First-principles data

YLuCu2Si2 (No. 187) by GGA-PBEsol -> cell volume per atom 17 Å^3/atom
NiAl2 (No. 12), -0.75% equibiaxial strain in (100) by EAM (force field) -> cell volume per atom 13 Å^3/atom
Ca2SiSe4 (Cmmm) by GGA-PBEsol -> cell volume per atom 27 Å^3/atom
Tl2SnCl6 (No. 225), -1.5% equibiaxial strain in (001) by PET-OMat-S (machine-learned potential) -> cell volume per atom 30 Å^3/atom; vs observed: unstrained Tl2SnCl6 (Fm-3m): volume = 27.53 Å³/atom (diffraction)
Co3RhNi2 (No. 156) by GGA-PBEsol -> cell volume per atom 11 Å^3/atom
CSe2 (No. 205), at 0.5 gigapascals by rVV10 -> cell volume per atom 28 Å^3/atom
MnPt2Sn (No. 225) by r²SCAN -> cell volume per atom 17 Å^3/atom
Mg2PbZnTe4 (No. 6) by r²SCAN -> cell volume per atom 34 Å^3/atom